Benchmark for RbAg(NO3)2 (P21/c)

Volume: calculated: DFT (r2SCAN) 14.56 Å³/atom | expt.: 14.74 Å³/atom (diffraction)